crystal & space group & system & theory & remark & magnetic moment per atom [Bohr magnetons per atom] & measured \\
\hline
cubic AlAuFeMn & No. 216 & with the lattice vectors of MnFeNiAl & SCAN & - & 1.23 & - \\
tetragonal MnNi9PdPt & No. 99 & - & DFT (r2SCAN) & - & 0.89 & - \\
SrCo2Ga9 & P6/mmm & - & DFT-PBE & - & 0.00 & - \\
hexagonal ordered W0.5Mo0.5Co3 & No. 187 & uniaxial strain ∥ [11-20]: +2%, transverse dimensions constant & DFT-PBE & - & 0.23 & - \\
Pb2BiVO6 & P4/mmm & at 12 GPa & rev-vdW-DF2 & not the ground state & 0.12 & - \\
hexagonal Fe2Si & No. 194 & - & optB88-vdW & - & 1.03 & - \\
cubic Fe5Pt3 & No. 229 & with the lattice vectors of Fe5Ni3 & DFT-PBE & - & 1.86 & - \\
rhombohedral FeO3P & No. 160 & under biaxial strain of -1.5% in the (0001) plane & PBE+U & - & 0.00 & - \\
L12 FePd3 & - & - & WC & - & 1.07 & saturation moment per atom = 1.09 μB (Cu3Au type, 0 K, ordered state) \\
Zr2Mo2InTe8 & Imm2 & - & LAK & - & 0.08 & - \\
cubic Co2Si & No. 225 & - & DFT-PBE & - & 0.19 & - \\
trigonal Al2EuSi2 & No. 164 & +1.5% uniaxial deformation along [0001] & DFT-PBE & - & 1.38 & unstrained Al2EuSi2 (P-3m1): saturation moment per atom = 1.4 μB (single crystal, in a saturating field, 2 K, SQUID magnetisation) \\
trigonal KMo2NiO8 & No. 164 & - & DFT (r2SCAN) & - & 0.25 & - \\
CoFe & Cmmm & at 6 GPa & DFT-PBEsol & - & 2.11 & CoFe (Pm-3m) at ambient pressure: saturation moment per atom = 2.5 μB (0 K) \\
zinc-blende AsMn & - & - & DFT-PBEsol & - & 1.65 & AsMn (hexagonal NiAs-type, P63/mmc): saturation moment per atom = 1.7 μB (single crystal, 0 K, magnetization) \\
ZrV6Pb2O18 & P1 & - & DFT (r2SCAN) & - & 0.00 & - \\